{"formula": "PtAuCuZn", "sg": "Pmmm", "xc": "rMS-RPBEl", "formation enthalpy [eV/atom]": -0.31}
{"formula": "Cs₂SrRuO₆", "sg": "Fm-3m", "xc": "r²SCAN", "remark": "without LO-TO splitting", "highest phonon wavenumber at q = 0 (without LO–TO splitting) [cm^-1]": 760}
{"formula": "ordered Mg₀.₂₅Zn₀.₇₅O", "sg": "P-43m", "case": "[001] axis strained uniaxially by -4.5%", "xc": "PBEsol", "volume per atom [Å^3/atom]": 11.7}
{"formula": "NbWVC3", "sg": "Amm2", "xc": "MS-B86bl", "formation enthalpy [eV/atom]": -0.08}
{"formula": "LuTaO₄", "sg": "Cmcm", "xc": "r²SCAN", "electron effective mass [m_0]": 0.54}
{"formula": "Zr₂InC", "sg": "R3m", "xc": "PBEsol", "volume per atom [Å^3/atom]": 17.9}
{"formula": "WMoS4", "sg": "P-6m2", "case": "+3% biaxial strain in the (0001) plane", "xc": "GFN1-xTB (tight binding)", "remark": "doubtful: it relaxed to a cell whose proportions differ from the given one's by over 8%", "E_strain [meV/atom]": 19.76, "average in-plane stress (tensile positive) [GPa]": 5.804}
{"formula": "chalcopyrite MgSiAs2", "sg": "I-42d", "experiment": "optical gap = 1.83 eV (at an unstated temperature)", "xc": "rMS-RPBEl", "calculated band gap Eg [eV]": 1.50}
{"formula": "RbAlTe2", "sg": "C2/c", "case": "on the lattice of CsAlTe2", "xc": "LC-ωPBE", "calculated band gap Eg [eV]": 7.05}
{"formula": "LuSeH", "sg": "P-6m2", "xc": "r²SCAN+D4", "ε∞ (isotropic average)": 8.248, "n∞ (orientational average)": 2.872}
{"formula": "TiRh", "sg": "Cmcm", "case": "using the VRh cell parameters", "xc": "r²SCAN", "resistivity ρ at 300 K [μΩ cm]": 24.1}
{"formula": "Ga₃AlP₃N", "sg": "Pmm2", "xc": "r²SCAN+SOC", "formation enthalpy [eV/atom]": -0.54}
{"formula": "SrAg₂S₂", "sg": "I4/mmm", "xc": "LDA", "formation enthalpy [eV/atom]": -0.90}
{"formula": "La3O4I", "sg": "P4/mmm", "xc": "DD-PBE0+SOC", "calculated band gap Eg [eV]": 4.59}
{"formula": "CsLiCdTe₂", "sg": "I-4m2", "xc": "LAK", "electron effective mass [m_0]": 0.21}
{"formula": "Ru₂AlCu", "sg": "R-3m", "xc": "PBEsol", "Debye temperature (elastic) [K]": 407.0}
{"formula": "delafossite CuAlO₂", "sg": "R-3m", "case": "ε_biax = +2% in the (10-10) plane", "experiment": "unstrained CuAlO2 (R-3m): volume = 10.04 Å³/atom (diffraction)", "xc": "PET-OMat-S+D3(BJ) (machine-learned potential)", "volume per atom [Å^3/atom]": 10.2}
{"formula": "Nb", "sg": "Fd-3m", "experiment": "Nb (Im-3m): Debye temperature = 275 K (low-temperature value)", "xc": "PET-OMAD-S (machine-learned potential)", "Debye temperature (elastic) [K]": 221.3}
{"formula": "Y₂ScAlN₄", "sg": "Pmmm", "xc": "PBEsol", "hole effective mass mh* harmonically averaged over directions [m_0]": 0.303, "VRH shear modulus G [GPa]": 128.7, "Hill Young's modulus EH [GPa]": 314.1, "Hill-averaged Poisson ratio": 0.220, "aggregate compressional wave velocity VP [km s⁻¹]": 8.357}
{"formula": "Ag₃In₂I₅", "sg": "C2/m", "xc": "PBEsol", "K0 [GPa]": 29}
{"formula": "NaSrZnBi", "sg": "F-43m", "xc": "r²SCAN", "remark": "without LO-TO splitting", "highest phonon wavenumber at q = 0 (without LO–TO splitting) [cm^-1]": 137}
{"formula": "TaNiTi₂", "sg": "P4/mmm", "xc": "HSE06", "formation enthalpy [eV/atom]": -0.16}
{"formula": "Na₂HgSiTe₄", "sg": "I-42m", "xc": "MACE-MPA-0 (machine-learned potential)", "VRH shear modulus G [GPa]": 5.56, "Hill Young's modulus EH [GPa]": 15.35, "elastic constant C11 [GPa]": 30.79, "elastic constant C12 [GPa]": 18.77, "elastic constant C13 [GPa]": 16.59, "elastic constant C33 [GPa]": 28.72}
{"formula": "AgAlGeSeS₃", "sg": "P1", "xc": "r²SCAN", "formation enthalpy [eV/atom]": -0.67}